Calculated properties

KNaTaNbO6 [Pmm2]
functional: r²SCAN
remark: doubtful: it includes the strain energy of another functional's geometry
energy of formation: -2.86 eV/atom

Cd3HgSe3S [Pm, No. 6]
functional: r²SCAN
remark: doubtful: it includes the strain energy of another functional's geometry
energy of formation: -0.62 eV/atom

Hf2Ta3 [C2/m, No. 12]
functional: LDA
energy of formation: 0.09 eV/atom

Tl2VCS [P-6m2, No. 187]
functional: LDA
remark: doubtful: it includes the strain energy of another functional's geometry
energy of formation: 0.29 eV/atom

SnGeTi2O8 [P3, No. 143]
functional: SevenNet-0 (machine-learned potential)
energy of formation: -2.28 eV/atom

ScSiGeNbO8 [I-4m2]
functional: MACE-MPA-0+D3(BJ) (machine-learned potential)
energy of formation: -2.75 eV/atom

zinc blende AlN
functional: PET-OMat-S (machine-learned potential)
energy of formation: -1.45 eV/atom
expt.: AlN (P63mc): formation enthalpy -75 kcal/mol (298 K)

Ag2PdSn [Pmmn, No. 59]
functional: GGA-PBE
remark: doubtful: it includes the strain energy of another functional's geometry
energy of formation: -0.14 eV/atom

SnGe2Si7C2 [Cm, No. 8]
functional: GGA-PBEsol
energy of formation: 0.28 eV/atom

Cu2WS2Se2 [Fmm2, No. 42], two-dimensional crystal, 1L
functional: MACE-MPA-0+D3(BJ) (machine-learned potential)
energy of formation: -0.22 eV/atom

ordered In0.8Al0.2As [I-4, No. 82]
functional: LDA
remark: doubtful: it includes the strain energy of another functional's geometry
energy of formation: -0.23 eV/atom

Nb2Se3 [P21/m]
functional: GGA-PBEsol
remark: doubtful: it includes the strain energy of another functional's geometry
energy of formation: -0.91 eV/atom

wurtzite GaP [P63mc]
functional: r²SCAN
energy of formation: -0.52 eV/atom
expt.: GaP (zincblende, F-43m): formation enthalpy -100.2 kJ/mol, or -0.5193 eV/atom (298 K)

Na2TaNbO6 [C2, No. 5]
functional: LDA
remark: doubtful: it includes the strain energy of another functional's geometry
energy of formation: -2.91 eV/atom

Fe2NiSe3 [P2_1/m, No. 11], two-dimensional crystal, 1L
functional: LDA
remark: doubtful: it includes the strain energy of another functional's geometry
energy of formation: -0.10 eV/atom

La6PbSn [P4/mmm, No. 123]
functional: GGA-PBE
energy of formation: -0.43 eV/atom

MnV3Al2B4 [Cm]
functional: GGA-PBEsol
energy of formation: -0.61 eV/atom

Pb3SnSeTe3 [P4/mmm, No. 123]
functional: GGA-PBE
energy of formation: -0.40 eV/atom

BiSc2SbSe2Te4, two-dimensional crystal
functional: GGA-PBE
energy of formation: -0.77 eV/atom

α-GeSe
functional: MACE-MPA-0 (machine-learned potential)
remark: doubtful: it includes the strain energy of another functional's geometry
energy of formation: -0.23 eV/atom
expt.: formation enthalpy -50.3 kJ/mol (298.15 K, fluorine combustion calorimetry)

Li2CO3 [C2/m, No. 12]
functional: MACE-MPA-0+D3(BJ) (machine-learned potential)
energy of formation: -2.00 eV/atom
expt.: Li2CO3 (C2/c): formation enthalpy -1200 kJ/mol, or -2.1 eV/atom (thermochemical compilation)

monoclinic AlNbO4 [C2/m, No. 12]
functional: GGA-PBEsol
energy of formation: -2.90 eV/atom

berlinite AlPO4 [P3_121, No. 152]
functional: SevenNet-0 (machine-learned potential)
energy of formation: -2.70 eV/atom
expt.: formation enthalpy -1733.4 kJ/mol (berlinite, 298.15 K)

SrMg3Se4 [Pm-3m, No. 221]
functional: GGA-PBEsol
energy of formation: -1.33 eV/atom